DFT results

## Rb2SrPb2Se4 (C2/m)
r²SCAN results
E_form: -1.26 eV/atom

## Cu3Ta (P-6m2)
PBEsol results
E_form: 0.19 eV/atom

## ZnNbSc2 (P4/mmm)
r²SCAN results
density of states within about 0.2 eV of the Fermi energy: 0.771 states/eV per atom
mean carrier speed at the Fermi energy: 3.314 10⁵ m/s

## NaGeSb (P63mc), +1% (0001) biaxial strain
HSEsol+SOC results
theoretical band-gap energy: 0.26 eV

## GaAg3Ba2 (Pmm2)
r²SCAN results
density of states within about 0.2 eV of the Fermi energy: 0.596 states/eV per atom

## AlZr2C (C2/m)
HSE06 results
volume per atom: 17.2 A^3/atom

## VTlK2Se4 (I-42m), uniaxial strain ε = -2% along [001]
PBEsol results
remark: without LO-TO splitting
top zone-centre optical mode: 375 cm⁻¹

## Pt5Ta (C2/m), +3% (001) biaxial strain
vdW-DF-C09 results
volume per atom: 15.8 A^3/atom

## Nb5ZrC6 (P4/mmm)
HSE12 results
density of states within about 0.4 eV of the Fermi energy: 0.271 states/eV per atom

## B11 TiAg (P4/nmm)
r²SCAN results
volume per atom: 17.1 A^3/atom
experiment: TiAg (P4/mmm): volume 17.17 Å³/atom (diffraction)

## VTiZrS6 (P3m1), fixed ZrTiSnS6 cell
HSE06+D3(BJ) results
maximum local spin moment: 1.149 Bohr magnetons

## ScBa2O3Cl (P4/nmm)
r²SCAN results
calculated density: 5.095 g cm⁻³
mean distance to the closest neighbouring atom: 2.380 Å
unit cell dimension a: 4.201 Å
lattice parameter c: 14.89 Å
Sc-site bond length averaged over the 5 nearest neighbours: 2.092 Å

## TiSi4C5 (Imm2)
HSE06 results
remark: doubtful
directional harmonic mean hole mass ⟨1/m_h*⟩⁻¹: 0.663 mₑ

## SnSi2Ge3 (Cm)
PET-OMAD-S (machine-learned potential) results
remark: without LO-TO splitting
top zone-centre optical mode: 449 cm⁻¹

## Al2Ga2P3Sb (R3m), under +6.75% shear between [0001] and [1-100]
evGW@r2SCAN results
theoretical band-gap energy: 1.20 eV

## Bi3Mg4K2Cs2Sb (I4mm)
HSE06 results
theoretical band-gap energy: 1.05 eV